wurtzite cadmium selenide [P6₃mc, no. 186] by GGA-PBE (remark: without LO-TO splitting) => highest-frequency Γ mode without LO–TO splitting 173 cm⁻¹
In₅Ga₃Se₈ [P3m1, no. 156] by PET-OMAD-S+D3(BJ) (machine-learned potential) (remark: without LO-TO splitting) => highest-frequency Γ mode without LO–TO splitting 266 cm⁻¹
LiAgH2 [R-3m] by PET-MAD-S 1.6 (machine-learned potential) (remark: without LO-TO splitting) => highest-frequency Γ mode without LO–TO splitting 940 cm⁻¹
NiCuAl₂ [P4/mmm, no. 123], under uniaxial strain of +2% in the [001] direction by PET-OMat-S (machine-learned potential) (remark: without LO-TO splitting) => highest-frequency Γ mode without LO–TO splitting 333 cm⁻¹
Ta₂NiS₅ (tantalum nickel sulfide) [Cmcm, no. 63], (010) plane strained biaxially by +1% by PBE+D3(BJ) (remark: without LO-TO splitting) => highest-frequency Γ mode without LO–TO splitting 394 cm⁻¹; vs experiment: Ta2NiS5 (Cmcm): highest zone-centre phonon 393 cm⁻¹ (the highest Raman-active mode, by Raman scattering, on a single crystal)
Bi₃TeSe₂ [P3̄m1, no. 164] by GFN1-xTB (tight binding) (remark: without LO-TO splitting) => highest-frequency Γ mode without LO–TO splitting 206 cm⁻¹
Sb₂TaNbS₈, two-dimensional crystal, ε_biax = +1% in plane by PET-OMAD-S (machine-learned potential) (remark: without LO-TO splitting) => highest-frequency Γ mode without LO–TO splitting 338 cm⁻¹
HfWVC3 [P-3m1], at 10 GPa by MACE-MPA-0 (machine-learned potential) (remark: without LO-TO splitting) => highest-frequency Γ mode without LO–TO splitting 673 cm⁻¹
Li2AgSb [Cmcm], +2.4% biaxial strain in the (001) plane, other dimensions held by GGA-PBE (remark: without LO-TO splitting) => highest-frequency Γ mode without LO–TO splitting 318 cm⁻¹
rock-salt BaTe [Fm-3m] by GGA-PBE (remark: without LO-TO splitting) => highest-frequency Γ mode without LO–TO splitting 88 cm⁻¹
HgCd₃S₃Te [Cm, no. 8] by Stillinger-Weber (force field) (remark: without LO-TO splitting) => highest-frequency Γ mode without LO–TO splitting 362 cm⁻¹
Ga₂Al₃P₄As [R3m, no. 160] by r²SCAN (remark: without LO-TO splitting) => highest-frequency Γ mode without LO–TO splitting 473 cm⁻¹